Computed values

crystal	symmetry	system	functional	cell volume per atom [Å³/atom]	experimental value
InBNP	P3m1, No. 156	-	LDA	13.1	-
ilmenite-type zinc metastannate	-	-	PBE	11.9	-
BaSrTi₂O₆ (BST50)	Fm-3m, No. 225	(001)-plane biaxial strain: -4.5%	rigid-ion Morse (force field)	12.0	-
W₂Mn₃Si	P6₃/mmc, No. 194	magnetic moments reversed on every other (0001) plane	AM05	12.2	-
RuCo2Ni	P4/mmm	-	PBEsol	11.1	-
SnO2	C2221	-	PBE	23.5	SnO2 (P42/mnm): volume 11.91 Å³/atom (diffraction)
Ge2InTaO6	P4/mmm	-	PBE	13.5	-
MoIrO6	P4/mmm	at 10 GPa	PET-OMat-S (machine-learned potential)	13.1	-
ordered EuGa₀.₅Al₁.₅	R-3m, No. 166	(0001)-plane biaxial strain: -2.25%	MACE-MPA-0 (machine-learned potential)	21.0	-
δ-dinickel silicide	-	-	PET-OMat-S (machine-learned potential)	11.0	volume 10.92 Å³/atom (diffraction)
Bi₂S₃ (bismuth sulfide)	R-3m, No. 166	under uniaxial strain of -1% in the [11-20] direction	CHGNet 0.3.0+D3(BJ) (machine-learned potential)	25.2	unstrained Bi2S3 (Pnma): volume 25.36 Å³/atom (diffraction)
Cd4SSeTe2	Pm	+2.4% biaxial strain in the (001) plane	optB88-vdW	32.9	-
8H-zinc sulfide	-	(0001)-plane biaxial strain: +1%	Stillinger-Weber (force field)	19.9	unstrained ZnS (8-layer polytype, P63mc): volume 19.71 Å³/atom (diffraction)
GaBiO4	P3121	-	SevenNet-l3i5 (machine-learned potential)	17.1	-
ordered W₀.₅Mo₀.₅Te₂	P-6m2, No. 187	(0001)-plane biaxial strain: +1.5%	rev-vdW-DF2	26.0	-
ScInGa2Se6	P-3m1	-	PBEsol	24.6	-
AuCu3-type YSn3	Pm-3m	-	r2SCAN	25.9	-
ordered Si₀.₅Ge₀.₅	Pnma, No. 62	under uniaxial strain of +2% in the [010] direction	PBE	22.3	-
Al5InAsSb5	Cm	-	PET-OMAD-S (machine-learned potential)	28.8	-
Ni2PdIn3	Cmmm	+3% biaxial strain in the (001) plane	PBEsol	18.6	-
TiTaRuCu	F-43m	at 2 GPa	PBE	15.1	-
CsAgFCl	P4/mmm, No. 123	-	PBEsol	28.9	-
Sn₂Pb₃Si₃	Pm, No. 6	-	PBE	31.8	-
HfZr2TiO8	I-42m	-3% biaxial strain in the (110) plane	PBEsol	10.6	-
V2O4Se	C2/m	at 6 GPa	WC	16.9	-
Ta₃W₂Pt₅	P4/mmm, No. 123	(001)-plane biaxial strain: -1.5%	PBE	15.7	-
HfZrTi₂O₈	Cmm2, No. 35	-	AM05	11.5	-
SnAlAsSe	P4/mmm, No. 123	-	PET-OMat-S (machine-learned potential)	22.9	-
La2AuAs3Si3	Amm2	at 1 GPa	PBEsol	21.2	-
wurtzite germanium carbide	P6₃mc, No. 186	-	GFN1-xTB (tight binding)	12.4	-
γ-titanium monohydride	P4₂/mmc, No. 131	(001)-plane biaxial strain: -2.4%	r2SCAN	9.7	-
SrAl₄	I4/mmm, No. 139	(110)-plane biaxial strain: +1.5%	PBEsol	22.3	-